First-principles data

Q: What does r²SCAN+rVV10 give for ordered Mg0.5Zn0.5SnO2 [#129]?
A: The average volume per atom is 14.4 A^3/atom.

Task: estimate the DFT (PBE) result for ordered RbNaSe1.5S1.5 [#8] (remark: without LO-TO splitting).
Answer: ω_max(Γ) 417 1/cm

Task: estimate the rev-vdW-DF2 result for PHF2 [#19] (ε_biax = -2% in the (001) plane).
Answer: average volume per atom 12.9 A^3/atom

Q: What does r2SCAN meta-GGA give for clinopyroxene calcium magnesium disilicate?
A: The calculated VBM–CBM gap is 6.13 eV.

Task: estimate the mBJ result for ordered CdS0.5Se0.5 [#160] (ε_biax = +1% in the (0001) plane).
Answer: calculated smallest valence-to-conduction band gap at the same k-point 2.129 eV

Task: estimate the r2SCAN meta-GGA result for ordered ZnS0.5Se0.5 [#156] (ε_biax = +2.25% in the (0001) plane).
Answer: direction-averaged hole mass m_h (harmonic mean) 0.386 m0, energy relative to the unstrained structure 9.083 meV atom⁻¹ and mean in-plane stress (negative in compression) 3.106 GPa

Q: What does DFT (PBE) give for Nb8C5N [#65] (under biaxial strain of -1.5% in the (010) plane, other dimensions fixed)?
A: The calculated VBM–CBM gap is 0.00 eV.

Q: What does DFT (PBE) give for Ga2Al3As5 [I-4m2] (+0.8% biaxial strain in the (001) plane)?
A: The lattice parameter along the a axis is 4.096 angstrom, the cell parameter along the c axis is 28.42 angstrom, the calculated density is 4.145 g/cm3, the mean nearest-neighbor separation is 2.490 angstrom, the shortest Ga nearest-neighbour distance is 2.499 angstrom and the longest Ga bond length in the first coordination shell is 2.499 angstrom.

Experimentally, unstrained La3Al (Pm-3m) has a Debye temperature of 160 K (single crystal, calorimetric, T^3 term of the low-temperature heat capacity in 5 T).
Q: What does MACE-MPA-0 (machine-learned potential) give for La3Al [#221] (in the unit cell of La3In)?
A: The polycrystalline longitudinal sound velocity is 3.210 km s⁻¹, the polycrystalline shear wave velocity is 1.910 km s⁻¹ and the Debye temperature from elastic wave velocities is 196.9 K.

Q: What does r2SCAN meta-GGA give for Ni3Al2TiO8 [#26]?
A: The magnetic moment per atom is 0.43 μB per atom.

Q: What does DFT-LDA give for ordered Sn0.5Si0.5O2 [#65] (remark: without LO-TO splitting)?
A: The ω_max(Γ) is 847 1/cm.

Q: What does DFT (PBE) give for ordered ZnTe0.25Se0.75 [#215] (at 4 GPa) (remark: doubtful)?
A: The relative permittivity ε_r (electronic contribution, averaged over directions) is 7.783 and the static refractive index n(0) averaged over directions is 2.790.